Computed values

When TiVP$_2$ (space group Imm2) is calculated with SevenNet-0 (machine-learned potential), the V/N is 14.4 Å³/atom.
We ran DFT-PBEsol on Y2GeTiO6 (space group R32) and found that its V/N is 13.9 Å³/atom.
When GeSi$_3$O$_8$ (space group P3) is calculated with DFT-PBEsol, the V/N is 16.3 Å³/atom.
When Pb3Si2C (space group I-4m2) is calculated with DFT-PBE, the V/N is 26.7 Å³/atom.
When TaNb$_3$C$_2$N$_2$ (space group Pmm2) (-0.75% biaxial strain in the (100) plane) is calculated with DFT-PBE, the V/N is 10.8 Å³/atom.
We ran MACE-MPA-0 (machine-learned potential) on AgAlO$_2$ (space group R3m) and found that its V/N is 11.2 Å³/atom. When AgAlO2 (P63/mmc) is measured, the volume is 11.09 Å³/atom (diffraction).
We ran DFT-r2SCAN on WP2 (space group C2/m) (at 1.5 GPa) and found that its V/N is 14.6 Å³/atom. In experiments on WP2 (C2/m) at ambient pressure, the volume is 14.60 Å³/atom (diffraction).
We ran DFT-PBEsol on InGaAlSb$_3$ (space group P3m1) (+2% uniaxial strain along [1-100]) and found that its V/N is 31.0 Å³/atom.